Computed values

Within PBEsol, CuZn2As2O8 in P-1 is found to have a largest spin moment on one atom of 0.608 μB.
A nanosheet of CrOCl (chromium(III) oxide chloride) was studied in r2SCAN, where its largest spin moment on one atom equals 2.446 μB.
The (100) face of CuV$_{2}$O$_{6}$ (copper(II) metavanadate) in P$\bar{1}$ (10.4 Å film) was studied in PBEsol, where its largest spin moment on one atom equals 0.546 μB.
Hf8S11ClSe4 in P3m1 was studied in HSEsol (remark: doubtful), where its largest spin moment on one atom equals 0.045 μB.
Within r2SCAN, SmY in P-6m2 is found to have a largest spin moment on one atom of 6.120 μB.
diaboleite (H$_{4}$Pb$_{2}$CuO$_{4}$Cl$_{2}$) was studied in PBE+U, where its largest spin moment on one atom equals 0.703 μB.
Within PBE+D3, oxygen-site nitrogen (NO) (next to 3 Ca and 3 Sr) in Sr$_{2}$CaO$_{3}$ in P$\bar{3}$m1 (under -2.4% of biaxial strain in the (0001) plane ({111} on the underlying cubic axes), 1 in 12) is found to have a largest spin moment on one atom of 0.892 μB.
Within PBEsol, the neutral lithium interstitial (Li$_\text{i}$) in HfZrSi$_{2}$O$_{8}$ in I$\bar{4}$m2 (36-atom cell) is found to have a largest spin moment on one atom of 0.297 μB.
Within r2SCAN, antimony-site molybdenum (MoSb) in Na$_{3}$SbSeS$_{3}$ in R3m (1 in 4) (remark: doubtful) is found to have a largest spin moment on one atom of 0.588 μB.
Within PBE+D3(BJ), a nanosheet of VF$_{4}$ (vanadium(IV) fluoride) in P2$_{1}$/c (2 layers) is found to have a largest spin moment on one atom of 0.977 μB.
Chlorine-site oxygen (OCl) (next to 6 K) in K$_{2}$NaCl$_{3}$ in P$\bar{3}$m1 (1 in 12) was studied in PBEsol (remark: doubtful), where its largest spin moment on one atom equals 0.734 μB.
MgNiF4 in Cmmm was studied in HSE06, where its largest spin moment on one atom equals 1.796 μB.
A nanosheet of α-titanous chloride in R$\bar{3}$ (1 layer) was studied in LDA, where its largest spin moment on one atom equals 0.720 μB.
Within r²SCAN+rVV10, VMoO$_{5}$ (vanadyl molybdate) in P4/n is found to have a largest spin moment on one atom of 0.648 μB. Measurements on it find an ordered moment of 0.41 μB (for V, 2 K, neutron powder diffraction).
a CdMnTe$_{2}$(11$\bar{2}$0) slab in P3m1 (4.5 Å film) was studied in PBE (remark: not the ground state), where its largest spin moment on one atom equals 4.696 μB.
Oxygen-site nitrogen (NO) (site 3 of 8) in ordered Sn$_{0.5}$Si$_{0.5}$O$_{2}$ in P2$_{1}$ (1 in 16) was studied in PBE+D3, where its largest spin moment on one atom equals 0.853 μB.
Within r²SCAN+rVV10, Ga$_{3}$FeO$_{6}$ in R3 is found to have a largest spin moment on one atom of 4.117 μB.
Within PBE, a Fe$_{3}$Ge(111) slab in Pm$\bar{3}$m (6.3 Å film) is found to have a largest spin moment on one atom of 2.344 μB.
Within PBEsol, a neutral scandium vacancy (VSc) (site 3 of 3) in Sc$_{5}$GaN$_{6}$ in P$\bar{3}$m1 (48-atom cell) is found to have a largest spin moment on one atom of 0.101 μB.
Oxygen-site nitrogen (NO) (site 4 of 4) in MgTa$_{2}$O$_{6}$ (magnesium ditantalate) in Pmn2$_{1}$ (1 in 24) was studied in PBEsol (remark: doubtful), where its largest spin moment on one atom equals 0.540 μB.
A nanosheet of Ge$_{2}$CrMoTe$_{6}$ was studied in MS2, where its largest spin moment on one atom equals 2.869 μB.
Within PBEsol, NiWO$_{4}$ (nickel tungsten oxide) in P2/c is found to have a largest spin moment on one atom of 1.541 μB. As measured, NiWO4 (P2/c) has an ordered moment of 2.25 μB (for Ni, by neutron diffraction, on a single crystal).
Nitrogen-site carbon (CN) (site 6 of 6) in Al$_{5}$GaN$_{6}$ in P3m1 (1 in 24) was studied in r2SCAN, where its largest spin moment on one atom equals 0.391 μB.
Within revTPSS, AsPV$_{2}$O$_{8}$ in Amm2 is found to have a largest spin moment on one atom of 1.822 μB.